DFT results

Compound & Space group & Case & measured & Functional & Work function Φ [eV] \\
\hline
(101)-oriented CoNiSi4 surface & P4/mmm & 6.2 Å thick film & - & GGA-PBE & 5.07 \\
(110)-oriented NdB6 surface & Pm-3m & 8.7 Å thick film & work function = 3.16 eV (single crystal, (110) face, 295 K, photoemission) & GGA-PBEsol & 5.05 \\
(100)-oriented WGeSi surface & I4mm & 6.5 Å thick film & - & GGA-PBE & 4.81 \\
Fe3CoPdNi & Amm2 & (010) surface, 7.3 Å film & - & GGA-PBEsol & 4.68 \\
WAs2 & C2/m & (100) surface, 4.0 Å film & - & GGA-PBE & 4.46 \\
Si3CGe2 & P3m1 & (11-20) surface, 7.3 Å film & - & LDA & 4.87 \\
(0001)-oriented In surface & R-3m & 5.7 Å thick film & In (phase not stated): work function = 4.12 eV (polycrystal or average over low-index faces) & GGA-PBE & 3.95 \\
(100)-oriented Pt2Ni3 surface & C2/m & 7.5 Å thick film & - & GGA-PBEsol & 5.11 \\
(010)-oriented Ga surface & Cmce & 7.7 Å thick film & Ga (Cmce): work function = 4.2 eV (metallic) & LDA & 4.41 \\
(100)-oriented NbWSi4 surface & C2/m & 12.0 Å thick film & - & r²SCAN & 4.34 \\
(11-20)-oriented TaCu surface & R-3m & 9.7 Å thick film & - & GGA-PBEsol & 3.85 \\
(111)-oriented NiSi2 surface & Fm-3m & 18.7 Å thick film & NiSi2 (Fm-3m): work function = 5.03 eV & r²SCAN & 4.63 \\
(100)-oriented RuPd2NiGe2 surface & P4/nmm & 5.5 Å thick film & - & GGA-PBE & 4.36 \\
(100)-oriented SrCuZnGe2 surface & I-4m2 & 8.5 Å thick film & - & LDA & 3.98 \\
(10-10)-oriented SiC surface & P6_3/mmc & 9.9 Å thick film & SiC (phase not stated): work function = 3.5 eV (apparent (Richardson) work function, thermionic emission) & GGA-PBE & 5.99 \\
(100)-oriented CoB surface & Pnma & 10.2 Å thick film & - & rVV10 & 4.66 \\